Simulation summary

* Hf6GaP2 in P-62m, (10-10)-oriented surface, 18.5 Å thin film: optB88-vdW work function 3.90 eV
* AgCNS in Pnnm, Se substituting for S, 12.5% Se: r²SCAN computed widest gap near the Fermi level 2.672 eV, computed gap between filled and empty levels 2.672 eV [experiment: AgCNS (C2/c): band gap 3.4 eV (powder, nanostructure, diffuse reflectance)]
* CoPtNi2 in I-4m2, neutral N interstitial, 32-atom cell: r²SCAN (remark: doubtful) density of states within about 0.4 eV of the Fermi level 0.945 states/eV per atom, net spin moment of the cell 29.86 μB
* MgPb3Sn2Se6 in P3m1: BEEF-vdW elastic constant C13 33.80 GPa, elastic constant C33 73.62 GPa, elastic constant C44 35.04 GPa, Poisson's ratio (Hill average) 0.270
* Y2MnGa3 in P6_3/mmc, (10-10)-oriented surface, 4.8 Å thin film: r2SCAN+rVV10 net moment 0.60 μB per atom
* HfZr2Ti4N7 in R3m, O substituting for N (site 4 of 7), 14.3% O: GGA-PBEsol density of states within about 0.4 eV of the Fermi level 0.407 states/eV per atom
* MgZn4Se4Te in C2: PET-OMAD-S (machine-learned potential) volume 24.2 Å³ per atom
* SrZnGa in Imm2: PET-MAD-S 1.6 (machine-learned potential) shear modulus (Hill average) 20.03 GPa, Young's modulus (Hill average) 50.95 GPa, Poisson's ratio (Hill average) 0.272, longitudinal speed of sound in a polycrystal 3.501 km/s, transverse speed of sound in a polycrystal 1.960 km/s, elastic Debye temperature 226.3 K